In experiments on bulk LiNbO3 (R3c), the optical gap is 3.81 eV (powder, direct allowed Tauc fit, UV-Visible Tauc plot). According to hybrid DFT (HSE06), the (11-20) surface of ferroelectric LiNbO3 in R3c (5.1 Å film) has a calculated band-gap energy of 5.0 eV.
According to WC, the (110) surface plane of zinc-blende SnC (7.1 Å film, hydrogen-capped) (remark: doubtful: it includes the strain energy of another functional's geometry) has a surface energy referenced to the bulk and molecular H2 of -0.302 J m⁻².
According to MACE-MPA-0 (machine-learned potential), the (10-10) surface plane of TiCrAlC in P-3m1 (12.8 Å film) has a specific surface energy of 2.7 J m⁻².
At the PET-OMat-S (machine-learned potential) level, the (11-20) surface of CoNiGe2Si2 in R3m (7.8 Å film) shows a specific surface energy of 1.1 J m⁻².
According to PBEsol+D3(BJ), a two-dimensional (2D) nanosheet of InGaSe2 in R3m (1 layer) has a cleaving energy of 0.5 J m⁻².
According to DFT (PBEsol), the point defect Hg(Sb) in a sheet of ScSbSeTe2 (1 in 7) (remark: doubtful) has a ΔE_sub of 0.2 eV.
At the DFT (PBE) level, Pd4Co2Si3 in Amm2 shows a N(E) within ~0.2 eV of EF of 0.583 states/eV per atom, a spin polarization around the Fermi energy of -22.67 % and a maximum local spin moment of 0.410 μ_B.
According to HSEsol, thortveitite (Sc2Si2O7) in C2/m has a calculated maximum gap around the Fermi energy of 6.420 eV and a calculated occupied-unoccupied gap of 6.420 eV.
As measured, GaSe (R3m) has a band gap of 3.0 eV (film, doped, 2 layers, 77 K, Scanning tunnelling spectroscopy). At the HSE06@PBE level, a two-dimensional (2D) nanosheet of gamma-GaSe in R3m (2 layers) shows a calculated band-gap energy of 2.4 eV.
At the PBE+U level, LiAgFeNi3O8 in R3m shows a N(E) within ~0.4 eV of EF of 0.459 states/eV per atom, a spin polarization around the Fermi energy of 96.80 % and a maximum local spin moment of 3.865 μ_B.
According to DFT (LDA), the (100) surface of HInO2 in Pmn21 (11.7 Å film) has a conduction band minimum below the vacuum level of 5.3 eV.
According to DFT (PBEsol), the point defect Sb(Sn) in Nb2CSn MAX phase (12.5% Sb) has a N(E) within ~0.4 eV of EF of 0.488 states/eV per atom.
According to PET-OMAD-S+D3(BJ) (machine-learned potential), MgZn2Si3N6 in Cm has a Hill-averaged shear modulus GH of 88.95 GPa, a polycrystalline Young's modulus (Hill) of 229.3 GPa, a highest Γ-point phonon frequency of the simulation cell of 1029 1/cm and an enthalpy of mixing ΔH_mix from the R3m end members ZnSiN2 and MgSiN2 of -8.538 meV per atom.
According to DFT (r2SCAN), TaNb2W3C5 in Cm has a formation energy of -0.3 eV/atom.
According to DFT (PBEsol), SiGe4C in Cm has a volume of 19 A^3/atom.
In the lab, SiO2 (amorphous) shows an electron affinity of 0.9 eV (300 K, approximate). At the DFT (LDA) level, the (0001) surface plane of alpha-quartz SiO2 in P3_221 (5.5 Å film) shows a conduction band minimum below the vacuum level of 4.6 eV.